Cs3RbNi4O8 (Cm) | r²SCAN | largest atomic moment 1.68 μB | magnetisation 0.00 T | lead of parallel spins over the best other order -145 meV per magnetic atom
Hg3O(SO4) (C2) | r²SCAN | volume 17.4 Å³/atom
K2PdAs2(010) (Cmcm) | r²SCAN | semilocal ionisation energy 1.96 eV | semilocal electron affinity 1.00 eV
CsV3Sb4As (P6/mmm) | r²SCAN | density 5.79 g/cm³ | energy above competing phases 77 meV/atom | states at Fermi level 0.57 per eV per atom
Li3SbO4 (P2/c) | HSE | computed band gap 5.28 eV
K2PtAs2 (Cmcm) | r²SCAN | density 4.99 g/cm³ | cohesive energy 3.25 eV/atom
Nb3Se2I4 (Cc) | r2SCAN+rVV10 | lead of parallel spins over the best other order -7 meV per magnetic atom
monoclinic BaBiO3 (C2/m) | r²SCAN | volume 16.6 Å³/atom [lab value: volume 16.51 Å³/atom (diffraction)]